Simulation summary

At the DFT-HSE06 level, Cd3Zn3S2Se4 [P3m1] shows a calculated maximum bandgap in the neighbourhood of the Fermi energy of 1.777 eV and a calculated highest occupied to lowest unoccupied eigenvalue gap of 1.777 eV.
According to HSE12, a neutral Cr vacancy defect (v<sub>Cr</sub>) (6-fold site) in Cr<sub>3</sub>AgO<sub>8</sub> [P-1, #2] (36-atom supercell) has a calculated maximum bandgap in the neighbourhood of the Fermi energy of 1.448 eV, a calculated highest occupied to lowest unoccupied eigenvalue gap of 1.330 eV, a cell spin magnetic moment of 3 Bohr magnetons and a maximum local spin moment of 2.468 Bohr magnetons.
At the CAM-B3LYP level, InSb<sub>2</sub>Se<sub>3</sub> [P-3m1, #164] (remark: doubtful) shows a calculated maximum bandgap in the neighbourhood of the Fermi energy of 1.205 eV and a calculated highest occupied to lowest unoccupied eigenvalue gap of 1.205 eV.
At the DD-RSH-CAM level, CuBiHfS<sub>4</sub> [Imma, #74] shows a calculated maximum bandgap in the neighbourhood of the Fermi energy of 1.249 eV and a calculated highest occupied to lowest unoccupied eigenvalue gap of 1.249 eV.
At the HISS level, a neutral O vacancy (site 1 of 3) in NaBa4CuC2O10 [I-42m] (36-atom cell) shows a calculated maximum bandgap in the neighbourhood of the Fermi energy of 2.285 eV and a calculated highest occupied to lowest unoccupied eigenvalue gap of 2.285 eV.
At the PBEsol+D3(BJ) level, Na<sub>2</sub>GeS<sub>3</sub> [P2<sub>1</sub>/c, #14] shows a calculated maximum bandgap in the neighbourhood of the Fermi energy of 2.493 eV and a calculated highest occupied to lowest unoccupied eigenvalue gap of 2.493 eV.
According to r2SCAN+D3(BJ)-ATM, WMoS<sub>3</sub>Te [R3m, #160] has a calculated maximum bandgap in the neighbourhood of the Fermi energy of 0.514 eV and a calculated highest occupied to lowest unoccupied eigenvalue gap of 0.514 eV.
At the DFT-HSE06 level, a neutral F interstitial (F<sub>i</sub>) in SrCaGa<sub>4</sub>O<sub>8</sub> [Imm2, #44] (28-atom supercell) shows a calculated maximum bandgap in the neighbourhood of the Fermi energy of 2.336 eV, a calculated highest occupied to lowest unoccupied eigenvalue gap of 2.316 eV, a cell spin magnetic moment of 1 Bohr magnetons and a maximum local spin moment of 0.826 Bohr magnetons.
At the DFT (LDA) level, HgZn<sub>2</sub>S<sub>3</sub> [R3, #146] shows a calculated maximum bandgap in the neighbourhood of the Fermi energy of 0.780 eV and a calculated highest occupied to lowest unoccupied eigenvalue gap of 0.780 eV.
At the mBJ level, substitutional Sn on the P site (Sn<sub>P</sub>) (site 2 of 2) in Al<sub>7</sub>P<sub>4</sub>As<sub>3</sub> [C2, #5] (1 out of 8) shows a calculated maximum bandgap in the neighbourhood of the Fermi energy of 1.104 eV and a calculated highest occupied to lowest unoccupied eigenvalue gap of 0.079 eV.
According to revPBE0, substitutional In on the Ga site (In<sub>Ga</sub>) (site 2 of 5) in Ga<sub>5</sub>AlAsSb<sub>5</sub> [P3m1, #156] (1 out of 15) has a calculated maximum bandgap in the neighbourhood of the Fermi energy of 0.402 eV and a calculated highest occupied to lowest unoccupied eigenvalue gap of 0.402 eV.
According to DFT-PBEsol, RbPt<sub>2</sub>S<sub>3</sub> [R-3m, #166] has a calculated maximum bandgap in the neighbourhood of the Fermi energy of 1.222 eV and a calculated highest occupied to lowest unoccupied eigenvalue gap of 1.222 eV.
According to r2SCANh, a neutral Zn vacancy defect (v<sub>Zn</sub>) in BaZnCr<sub>2</sub>O<sub>8</sub> [R-3, #148] (48-atom supercell) has a calculated maximum bandgap in the neighbourhood of the Fermi energy of 3.134 eV, a calculated highest occupied to lowest unoccupied eigenvalue gap of 0.084 eV, a cell spin magnetic moment of 2 Bohr magnetons and a maximum local spin moment of 0.130 Bohr magnetons.
Experimentally, Ca3SiO (Pnma) has a band gap of 0.87 eV (powder, diffuse reflectance). According to DFT-HSE06, cubic antiperovskite Ca<sub>3</sub>SiO has a calculated maximum bandgap in the neighbourhood of the Fermi energy of 0.479 eV and a calculated highest occupied to lowest unoccupied eigenvalue gap of 0.479 eV.
At the DFT (LDA) level, substitutional Pb on the Ga site (Pb<sub>Ga</sub>) (site 1 of 6) in InGa<sub>6</sub>P<sub>7</sub> [R3m, #160] (1 out of 18) shows a calculated maximum bandgap in the neighbourhood of the Fermi energy of 0.525 eV and a calculated highest occupied to lowest unoccupied eigenvalue gap of 0.000 eV.
Experiment gives Sn2TiO4 (P42/mbc) an optical gap of 1.5 eV (roughly, the onset of the photovoltage, at an unstated temperature, by surface photovoltage spectroscopy, on a powder). At the r2SCAN+rVV10 level, substitutional Au on the Sn site (Au<sub>Sn</sub>) in Sn<sub>2</sub>TiO<sub>4</sub> [P4<sub>2</sub>/mbc, #135] (1 out of 8) shows a calculated maximum bandgap in the neighbourhood of the Fermi energy of 1.073 eV and a calculated highest occupied to lowest unoccupied eigenvalue gap of 0.000 eV.
At the PBEsol+U level, Hf2TiGeO8 [P2/m] shows a calculated maximum bandgap in the neighbourhood of the Fermi energy of 2.175 eV and a calculated highest occupied to lowest unoccupied eigenvalue gap of 2.175 eV.
According to HISS, neutral antisite As on the Ga sublattice (As<sub>Ga</sub>) (site 2 of 3) in In<sub>4</sub>Ga<sub>3</sub>As<sub>7</sub> [P1, #1] (28-atom supercell) has a calculated maximum bandgap in the neighbourhood of the Fermi energy of 0.239 eV and a calculated highest occupied to lowest unoccupied eigenvalue gap of 0.239 eV.
At the DFT-HSE06 level, Sc<sub>4</sub>CdZnO<sub>8</sub> [F-43m, #216] shows a calculated maximum bandgap in the neighbourhood of the Fermi energy of 4.802 eV and a calculated highest occupied to lowest unoccupied eigenvalue gap of 4.802 eV.
At the DD-r2SCANH level, CsMgH<sub>3</sub> [R-3m, #166] shows a calculated maximum bandgap in the neighbourhood of the Fermi energy of 4.894 eV and a calculated highest occupied to lowest unoccupied eigenvalue gap of 4.894 eV.
According to LDA+U, MgTiF<sub>6</sub> [R-3, #148] (remark: doubtful: the cell may not be fully relaxed) has a calculated maximum bandgap in the neighbourhood of the Fermi energy of 4.994 eV and a calculated highest occupied to lowest unoccupied eigenvalue gap of 4.994 eV.
Experiment gives Mg2SiO4 (forsterite, Pnma) a band gap of 8.7 eV (300 K, normal-incidence specular reflectance). According to DFT-HSE06, Mg2SiO4 [Fd-3m] has a calculated maximum bandgap in the neighbourhood of the Fermi energy of 6.984 eV and a calculated highest occupied to lowest unoccupied eigenvalue gap of 6.984 eV.
Experiment gives undoped Ca2SnO4 (Pbam) a band gap of 5.05 eV. At the DFT-HSE06 level, substitutional Be on the Sn site (Be<sub>Sn</sub>) in Ca<sub>2</sub>SnO<sub>4</sub> [Pbam, #55] (1 out of 4) shows a calculated maximum bandgap in the neighbourhood of the Fermi energy of 1.927 eV, a calculated highest occupied to lowest unoccupied eigenvalue gap of 1.927 eV, a cell spin magnetic moment of 2 Bohr magnetons and a maximum local spin moment of 0.612 Bohr magnetons.
Measurements on Ag3PS4 (Pmn21) find an optical gap of 2.43 eV (at room temperature, by diffuse reflectance). According to DFT-HSE06, Ag<sub>3</sub>PS<sub>4</sub> [Pmn2<sub>1</sub>, #31] has a calculated maximum bandgap in the neighbourhood of the Fermi energy of 2.296 eV and a calculated highest occupied to lowest unoccupied eigenvalue gap of 2.296 eV.
According to DFT-r2SCAN, neutral antisite Cd on the Te sublattice (Cd<sub>Te</sub>) (next to 4 Zn) in ordered Cd<sub>0.25</sub>Zn<sub>0.75</sub>Te [P-4m2, #115] (32-atom supercell) has a calculated maximum bandgap in the neighbourhood of the Fermi energy of 0.823 eV and a calculated highest occupied to lowest unoccupied eigenvalue gap of 0.000 eV.
At the DD-RSH-CAM level, substitutional P on the Se site (P<sub>Se</sub>) in ordered Mg<sub>0.5</sub>Cd<sub>0.5</sub>Se [P-4m2, #115] (1 out of 16) shows a calculated maximum bandgap in the neighbourhood of the Fermi energy of 1.657 eV, a cell spin magnetic moment of 1 Bohr magnetons and a maximum local spin moment of 0.253 Bohr magnetons.
According to GW (G0W0@r2SCAN), a neutral O vacancy defect (v<sub>O</sub>) (site 1 of 2) in CuAsO<sub>4</sub> [C2/c, #15] (36-atom supercell) has a calculated maximum bandgap in the neighbourhood of the Fermi energy of 2.328 eV and a calculated highest occupied to lowest unoccupied eigenvalue gap of 2.328 eV.
According to GW (G0W0@PBEsol), substitutional Tl on the In site (Tl<sub>In</sub>) in ordered In<sub>0.25</sub>Al<sub>0.75</sub>P [R3m, #160] (1 out of 4) has a calculated maximum bandgap in the neighbourhood of the Fermi energy of 1.568 eV and a calculated highest occupied to lowest unoccupied eigenvalue gap of 1.568 eV.
At the evGW@r2SCAN level, substitutional Bi on the Zr site (Bi<sub>Zr</sub>) in SrZrGeO<sub>5</sub> [C2/c, #15] (1 out of 4) shows a calculated maximum bandgap in the neighbourhood of the Fermi energy of 2.370 eV and a calculated highest occupied to lowest unoccupied eigenvalue gap of 2.285 eV.
According to DD-PBE0, ordered AlP<sub>0.75</sub>As<sub>0.25</sub> [Amm2, #38] has a calculated maximum bandgap in the neighbourhood of the Fermi energy of 1.994 eV and a calculated highest occupied to lowest unoccupied eigenvalue gap of 1.994 eV.
At the DFT-r2SCAN level, Hg2Zn3Se5 [Cm] shows a calculated maximum bandgap in the neighbourhood of the Fermi energy of 0.213 eV and a calculated highest occupied to lowest unoccupied eigenvalue gap of 0.213 eV.
At the DFT-HSE06 level, substitutional Sn on the Bi site (Sn<sub>Bi</sub>) in a sheet of NiBi<sub>2</sub>F<sub>8</sub> (1 out of 6) (remark: not the ground state) shows a calculated maximum bandgap in the neighbourhood of the Fermi energy of 2.160 eV, a calculated highest occupied to lowest unoccupied eigenvalue gap of 1.876 eV, a cell spin magnetic moment of 7 Bohr magnetons and a maximum local spin moment of 1.796 Bohr magnetons.